Computed values

Within r2SCAN meta-GGA, the silver zinc carbide AgZn₅C₃ (space group P1̄, no. 2) is found to have a formation enthalpy of 0.01 eV per atom.
the cesium silver zinc arsenide Cs₅Ag₅ZnAs₄ (space group P2/m, no. 10) was studied in HSE06 with spin-orbit coupling, where its offset of the lowest direct bandgap above the fundamental bandgap (HSE06 hybrid functional with spin–orbit interaction) equals 0.04 eV and its spin–orbit lowering of the HSE06 gap Eg equals 0.01 eV.
SrCa₃Pb₂Sn₂Po₆Te₂ (space group Fmmm, no. 69) was studied in r2SCAN+rVV10, where its density equals 7.04 g/cm³, its energy above the convex hull of competing phases equals 30 meV per atom and its cohesive energy (E_coh) equals 3.58 eV per atom.
Tl₃Co(OH)₁₂ (space group R3̄, no. 148) was studied in r2SCAN+rVV10, where its computed E_gap equals 0.97 eV.
the platinum titanium nitride PtTi₄N₃ (space group P6₃/mmc, no. 194) was studied in r2SCAN meta-GGA, where its shear modulus G equals 98.8 GPa and its Young's modulus E equals 262 GPa.
magnesium tetraborate (space group P6₁22, no. 178) was studied in r2SCAN+rVV10, where its shear modulus G equals 154 GPa and its Young's modulus E equals 372 GPa.
the barium titanium niobium oxide Ba₄TiNb₃O₁₂ (space group Im3̄m, no. 229) was studied in r2SCAN meta-GGA, where its formation enthalpy equals -3.20 eV per atom.
Measurements on Mn5C2 (C2/c) find a volume of 9.66 Å³/atom (298 K, diffraction). Within r2SCAN meta-GGA, Mn5C2 (space group C2/c) is found to have a volume of 10.3 Å³ per atom.